When the barium bismuth oxide Ba2Bi2O5 (P21/c) (-0.75% [010] uniaxial strain) is calculated with SevenNet-0+D3(BJ) (machine-learned potential), the strain energy per atom is 0.231 meV atom⁻¹ and the axial stress under uniaxial loading (tensile positive) is -0.488 GPa.
We ran BLYP on the Hf-Zn compound Hf6Zn7 (R-3m) and found that its N(E) within ~0.4 eV of EF is 0.857 states/eV per atom.
When the copper gallium telluride CuGaTe2 (I4/mcm) is calculated with PET-MAD-S 1.6 (machine-learned potential), the cell volume per atom is 24.1 Å³/atom.
When ordered NbS0.5Se1.5 (P3m1) is calculated with rev-vdW-DF2, the bulk modulus is 47 GPa.
When the calcium thallium gallium nitride Ca2TlGaN2 (P4mm) is calculated with r²SCAN, the cell volume per atom is 17.5 Å³/atom.
When the Ti-Mo-Rh compound Ti2MoRh (Fm-3m) (lattice parameters set to Ti2MoCo values) is calculated with r²SCAN, the mean NN distance is 2.643 angstrom and the mean distance between the rhodium site and the 8 closest atoms is 2.643 angstrom.
When bridgmanite (MgSiO3) is calculated with r²SCAN, the calculated VBM–CBM gap is 6.88 eV. Experiment gives MgSiO3 (enstatite, Pbca) a band gap of 8.8 eV (300 K, normal-incidence specular reflectance).
When HgPb2O2Cl2 (C2/m) (+2.4% (010) biaxial strain) is calculated with r2SCAN+rVV10, the a-axis lattice constant is 12.08 angstrom, the b-axis lattice constant is 3.827 angstrom, the calculated density is 7.683 g/cm3, the mean NN distance is 2.428 angstrom and the strain perpendicular to the (010) plane is -2.167 %.
When Ti4ZnRh (P4/nmm) (+1.5% uniaxial strain along [110]) is calculated with LDA, the calculated VBM–CBM gap is 0.00 eV.
When HgCu2GeS4 (Ama2) is calculated with MACE-MPA-0 (machine-learned potential), the highest phonon frequency at q = 0 for the cell used in the calculation is 321.8 1/cm and the energy per atom referenced to the I-42m atomic arrangement is 89.57 meV atom⁻¹.
We ran PET-OMat-S (machine-learned potential) on the Mn-Fe-Pd-Ni compound MnFePd2Ni4 (P4/mmm) (+0.5% (001) biaxial strain) and found that its cell volume per atom is 12.5 Å³/atom.
When the Ag-Pt-Au compound AgPtAu6 (I4/mmm) (+1.5% (110) biaxial strain) is calculated with PBEsol, the cell volume per atom is 17.0 Å³/atom.
We ran PET-OMat-S (machine-learned potential) on the Mn-Co-In compound MnCo2In3 (P4/mmm) and found that its enthalpy of formation is 0.16 eV atom⁻¹.
When TlC4O2F2 (P-1) (-1.5% [010] uniaxial strain) is calculated with PBEsol, the calculated minimum vertical band gap is 3.062 eV.
When GeCN2 (P63/mmc) is calculated with HSEsol, the calculated minimum vertical band gap is 1.861 eV.
We ran PET-OMAD-S (machine-learned potential) on the K-In compound KIn6 (Pm-3m) and found that its cell volume per atom is 45.7 Å³/atom.
When InSbS2 (R3m) ((0001) in-plane biaxial strain of +1.5%, no out-of-plane cell relaxation) is calculated with r2SCAN+rVV10, the reciprocal of the direction-averaged inverse hole effective mass is 0.487 m_e, the strain energy per atom is 3.241 meV atom⁻¹ and the avg. in-plane stress (+ = tension) is 1.311 GPa.
We ran RS-DDH on BaSiF6 (Fm-3m) and found that its calculated VBM–CBM gap is 12.84 eV.
We ran PBEsol on L12 Pt3Y (Pm-3m) (remark: without LO-TO splitting) and found that its ω_max(Γ) is 204 1/cm.
We ran r²SCAN on Ce3Ni2B2N3 (I4/mmm) (-1% biaxial strain in the (001) plane) and found that its N(E) within ~0.2 eV of EF is 0.920 states/eV per atom, its strain energy per atom is 2.681 meV atom⁻¹ and its avg. in-plane stress (+ = tension) is -3.740 GPa.
When the lanthanum tantalum oxide LaTaO4 (Cmc21) (+3% [100] uniaxial strain) is calculated with r²SCAN, the a-axis lattice constant is 4.074 angstrom, the b-axis lattice constant is 14.68 angstrom, the unit-cell edge length c is 5.560 angstrom, the calculated density is 7.669 g/cm3, the mean NN distance is 2.029 angstrom and the distance from tantalum to the closest atom in its first coordination shell is 1.905 angstrom. In the lab, LaTaO4 (Cmc21) shows a = 3.948, b = 14.688, c = 5.679 Å (diffraction, on the paper's own axes).
We ran HSE06 on Ca3AsBrCl2 (P4/mmm) (lattice parameters set to Ca3PBrCl2 values) and found that its mean NN distance is 2.848 angstrom and its mean distance between the arsenic site and the 6 closest atoms is 2.883 angstrom.
We ran PET-OMAD-S (machine-learned potential) on Ga5Al2As4P3 (R3m) and found that its cell volume per atom is 21.6 Å³/atom.
When ordered Mg6AgAl0.5Ga0.5 (Cmmm) (+1% (001) biaxial strain) is calculated with LDA, the N(E) within ~0.4 eV of EF is 0.378 states/eV per atom.